{"compound": "Zn2GaAl3O8", "space_group": "R-3m", "method": "DFT (PBEsol)", "calculated energy gap [eV]": 3.6}
{"compound": "CsScSeTe", "space_group": "#25", "method": "r2SCAN meta-GGA", "calculated energy gap [eV]": 1.6}
{"compound": "Zn2SeTe", "space_group": "P3m1", "method": "r2SCAN meta-GGA", "m_e* [m_e]": 0.13}
{"compound": "ordered LaAl₁.₅In₀.₅", "space_group": "#25", "method": "DFT (PBEsol)", "cell volume per atom [Å³ per atom]": 24}
{"compound": "lutetium tantalate", "space_group": "#115", "method": "HSEsol", "calculated energy gap [eV]": 3.7}
{"compound": "gallium nitride", "experiment": "band gap = 3.5 eV (wurtzite)", "method": "PBE+D3", "calculated smallest valence-to-conduction band gap at the same k-point [eV]": 1.830}
{"compound": "Sn2Ge2SeTe3", "space_group": "Cm", "system": "-1.5% uniaxial strain along [001]", "method": "r2SCAN meta-GGA", "lattice parameter a [Å]": 14.41, "lattice constant b [Å]": 4.283, "cell length c [Å]": 7.718, "density ρ [g cm⁻³]": 6.016, "mean nearest-neighbor separation [Å]": 2.836, "shortest Ge–X distance (X in the first shell) [Å]": 2.825}
{"compound": "ZrTiNbN₃", "space_group": "#156", "system": "+3.6% shear strain between [11-20] and [0001]", "method": "rev-vdW-DF2", "near-Fermi-level density of states (DOS, window half-width ≈ 0.2 eV) [states/eV per atom]": 0.397}